DFT results

cubic calcium titanate (space group Pm-3m, #221); BLYP; formation enthalpy -3.21 eV/atom [expt.: CaTiO3 (Pnma): formation enthalpy = -1660 kJ/mol (298 K)]
BaS2Sn (space group P21/c, #14); rev-vdW-DF2; V/N 28.9 Å^3/atom [expt.: volume = 28.57 Å³/atom (diffraction)]
lithium nickel phosphate (space group Pnma, #62); vdW-DF3-opt2; spin magnetic moment μ_S on the nickel atom 1.53 μB [expt.: ordered moment = 2.2 μB (for Ni, give or take 0.2, at 5 K, by neutron diffraction, on a single crystal)]
Pb3Bi(PO4)3 (space group Cc), on the r2SCAN structure; HSE06 with spin-orbit coupling; computed E_g (direct) 4.24 eV
L10 iron platinum; HSE06+D3; formation enthalpy -0.47 eV/atom [expt.: formation enthalpy = -45.9 kJ/mol (give or take 0.02)]
galenobismutite (Bi2PbS4); rev-vdW-DF2; B_0 52 GPa [expt.: bulk modulus = 43.9 GPa (galenobismutite, single crystal, single-crystal X-ray diffraction)]
trinickel tetrasulfide (space group Fd-3m, #227); revPBE+D3 (remark: D3 may have made this false); V/N 14.5 Å^3/atom [expt.: volume = 15.10 Å³/atom (diffraction)]
BaCuHo2O5 (space group Pnma, #62); r2SCAN+D3; V/N 13.3 Å^3/atom [expt.: volume = 13.67 Å³/atom (diffraction)]
wurtz-kesterite Li2Se4SnZn; r2SCAN+rVV10; computed bandgap 2.06 eV [expt.: band gap = 2.0 eV (monoclinic)]
Sr3Cu2Sc2O5S2 (space group I4/mmm); vdW-DF3-opt2; formation enthalpy -2.61 eV/atom
wurtzite aluminum nitride (space group P63mc, #186); OFR2; computed bandgap 4.24 eV [expt.: band gap = 6.2 eV (2H, 300 K)]
ScNi (space group Pm-3m); optB86b-vdW; V/N 15.4 Å^3/atom [expt.: volume = 15.94 Å³/atom (diffraction)]
I5LaO16V (space group P21/c, #14); r2SCAN+D4; V/N 15.2 Å^3/atom [expt.: volume = 15.52 Å³/atom (293 K, diffraction)]
AlB2-type magnesium diboride (space group P6/mmm, #191); PET-OMAD, Reuss's bound at 300 K, on a structure that the potential relaxed and DFT didn't; B_0 147 GPa [expt.: bulk modulus = 151 GPa (X-ray powder diffraction in diamond anvil cell)]
fergusonite samarium niobate; BLYP (remark: of the electrons alone, at long wavelengths); n 2.12; n_max − n_min 0.0738
CsGeI3 (space group R3m); vdW-DF2; formation enthalpy -0.92 eV/atom